Computed values

trigonal Co2Ga2Sn (space group P-3m1, no. 164) was studied in DFT (LDA), where its formation energy equals -0.25 eV/atom.
Within hybrid DFT (HSE06), cubic Ba2AlBiO6 (space group Fm-3m, no. 225) is found to have a formation energy of -2.29 eV/atom.
WPt7 (space group Fm-3m) was studied in MACE-MPA-0 (machine-learned potential), where its formation energy equals -0.08 eV/atom.
Within MACE-MPA-0 (machine-learned potential), Pt2Ir3Al5 (space group P4/mmm) is found to have a formation energy of -0.94 eV/atom.
Within HSE06+D3(BJ), triclinic C12H4I4O2S4 (space group P-1, no. 2) is found to have a formation energy of 0.05 eV/atom.
Within SevenNet-0 (machine-learned potential), SnClI (space group Pnma) (remark: doubtful: it includes the strain energy of another functional's geometry) is found to have a formation energy of -0.87 eV/atom.
tetragonal ZnRhSi2 (space group P4/nmm, no. 129) was studied in DFT (r2SCAN), where its formation energy equals -0.29 eV/atom.
Within hybrid DFT (HSE06), SrHOCl (space group P63mc) is found to have a formation energy of -2.24 eV/atom.
cubic YMgAl4 (space group F-43m, no. 216) was studied in DFT (r2SCAN), where its formation energy equals -0.27 eV/atom.
tetragonal BaCaNi2Si2 (space group P4mm, no. 99) was studied in hybrid DFT (HSE06) (remark: doubtful: it includes the strain energy of another functional's geometry), where its formation energy equals -0.49 eV/atom.
Within DFT (PBEsol), In2Ga2PSb3 (space group P4mm) is found to have a formation energy of 0.10 eV/atom.
Within SOGGA, rhombohedral Nb3Si4C7 (space group R3m, no. 160) (remark: doubtful: it includes the strain energy of another functional's geometry) is found to have a formation energy of 0.06 eV/atom.
Within MACE-MPA-0 (machine-learned potential), trigonal Ba3La6CoCu2 (space group P-31m, no. 162) is found to have a formation energy of 0.02 eV/atom.
Na4Li4HfSnO8 (space group P-1) was studied in LAK (remark: doubtful: it includes the strain energy of another functional's geometry), where its formation energy equals -2.31 eV/atom.
tetragonal K2BaSiSe4 (space group I-42m, no. 121) was studied in DFT (PBEsol), where its formation energy equals -1.14 eV/atom.
cubic niobium stannide was studied in DFT (r2SCAN), where its formation energy equals -0.23 eV/atom. In experiments on NbSn0.3333 (alloy, Pm-3n), the formation enthalpy is -21.59 kJ/mol (298 K, Knudsen effusion mass spectrometry at high temperature).